{"formula": "orthorhombic Ag₃Sn", "case": "(1 0 0)-oriented surface, 9.5 Å thick", "xc": "MACE-MPA-0 (machine-learned potential)", "surface energy [J/m²]": 0.58}
{"formula": "β1-ZnPd", "case": "indium replacing palladium, 1-in-16 replacement", "xc": "DFT-PBE", "lattice constant a [Å]": 2.882, "lattice constant c [Å]": 3.549, "mean distance from the doped site to its 12 nearest neighbours [Å]": 2.822, "change in volume per atom [%]": 2.015}
{"formula": "corundum-type In2O3", "sg": "R-3c", "case": "Ge substituting for In, 1 in 12", "xc": "RPBE", "calculated widest gap near the Fermi level [eV]": 0.723, "calculated gap between filled and empty levels [eV]": 0.000, "lab value": "undoped In2O3 (corundum (α), R-3c): optical gap 3.7 eV"}
{"formula": "6H-cadmium diiodide", "sg": "P3̄m1, #164", "case": "two-dimensional structure, 2L", "xc": "hybrid DFT (HSE06)", "calculated smallest direct gap [eV]": 3.507, "lab value": "CdI2 (P63mc): smallest direct gap 3.8 eV (at an unstated temperature, by optical reflectivity, on a single crystal)"}
{"formula": "TiMo", "sg": "Cmmm, #65", "case": "(0 1 0)-oriented surface, 9.2 Å thick", "xc": "DFT-PBEsol", "mean distance to the nearest neighbour [Å]": 2.642, "distance between the film's outermost nuclei [Å]": 6.904, "shortest distance between two atoms [Å]": 2.640}
{"formula": "Si₂GeSn", "sg": "P3m1, #156", "xc": "DFT (LDA)", "remark": "doubtful", "density of states within about 0.2 eV of the Fermi level [states/eV per atom]": 0.049}
{"formula": "Mo₃Se₄S₂", "case": "two-dimensional structure", "xc": "hybrid DFT (HSE06)", "ionization potential [eV]": 5.90}
{"formula": "hafnium titanate (HfTiO₄)", "sg": "C2/m, #12", "case": "(1 0 0)-oriented surface, 10.1 Å thick", "xc": "RPBE", "electron affinity [eV]": 3.28}
{"formula": "V2MnCo", "sg": "P4/mmm", "case": "(110) surface, 6.1 Å film", "xc": "DFT (r2SCAN)", "remark": "doubtful", "net magnetic moment [μB per atom]": 0.10}
{"formula": "Cd₄HgS₅", "sg": "Cm, #8", "case": "neutral mercury-on-cadmium antisite defect (site 4 of 4), 30-atom supercell", "xc": "DFT (r2SCAN)", "calculated widest gap near the Fermi level [eV]": 0.785, "calculated gap between filled and empty levels [eV]": 0.785}
{"formula": "SnPbS₂", "sg": "P4/mmm, #123", "xc": "DFT (r2SCAN)", "remark": "doubtful: the cell and its end members may not have kept one structure", "energy of mixing from PbS and SnS in the Fm-3m structure [meV/atom]": 8.195}
{"formula": "Sn₂NBr", "sg": "Pmn2₁, #31", "case": "two-dimensional structure, 1 layer thick", "xc": "PBE+D3(BJ)", "cleavage energy [J/m²]": 0.29}
{"formula": "zinc blende cadmium(II) selenide", "sg": "F4̄3m, #216", "xc": "PBE+D4", "volume [Å³ per atom]": 28.7, "lab value": "CdSe (P63mc): volume 28.05 Å³/atom (diffraction)"}
{"formula": "Ga₆N₅P", "sg": "P3m1, #156", "xc": "PET-OMat-S (machine-learned potential)", "elastic constant C44 [GPa]": 73.76, "Poisson's ratio (Hill average)": 0.248, "Vickers hardness (empirical estimate) [GPa]": 12.37}
{"formula": "Ga4P3As", "sg": "Amm2", "case": "neutral Ga-on-P antisite (site 1 of 2), 32-atom cell", "xc": "DFT-PBEsol", "remark": "doubtful", "net spin moment of the cell [μB]": 0.366, "largest spin moment on one atom [μB]": 0.038}
{"formula": "HfZrSn₂S₈", "sg": "Pm, #6", "xc": "HSE06@PBE", "calculated band gap [eV]": 1.74}
{"formula": "h-BN-type magnesium monoxide", "case": "neutral magnesium interstitial, 32-atom supercell", "xc": "PBE+D3(BJ)", "remark": "doubtful", "net spin moment of the cell [μB]": 0.286, "largest spin moment on one atom [μB]": 0.034}
{"formula": "ScHfCo₂In", "sg": "Cmmm, #65", "xc": "DFT-PBEsol", "remark": "doubtful: it includes the strain energy of another functional's geometry", "formation energy [eV per atom]": -0.32}
{"formula": "L12 AuCu3", "sg": "Pm-3m", "case": "(111) surface, 8.6 Å film", "xc": "DFT-PBEsol", "density of states within about 0.2 eV of the Fermi level [states/eV per atom]": 0.296}
{"formula": "TaWN₂", "sg": "Pmm2, #25", "case": "carbon replacing nitrogen (next to 2 Ta and 4 W), C doping level: 16.7%", "xc": "DFT-PBE", "density of states within about 0.4 eV of the Fermi level [states/eV per atom]": 0.315}
{"formula": "ScInO3", "sg": "R32", "xc": "DFT-PBEsol", "bulk modulus [GPa]": 177}
{"formula": "wurtzite ZnS", "sg": "P63mc", "case": "(10-10) surface, 9.8 Å film", "xc": "DFT-PBEsol", "ionization potential [eV]": 5.97, "lab value": "ZnS (phase not stated): ionisation energy 7.5 eV (photothreshold)"}
{"formula": "LiC6", "sg": "P6/mmm", "case": "(10-10) surface, 11.2 Å film", "xc": "DFT-PBEsol", "work function [eV]": 5.56}
{"formula": "tetratantalum hafnium pentacarbide (HfTa₄C₅)", "sg": "R3̄m, #166", "case": "nitrogen replacing carbon (site 1 of 3), N doping level: 5%", "xc": "optB86b-vdW", "density of states within about 0.4 eV of the Fermi level [states/eV per atom]": 0.274}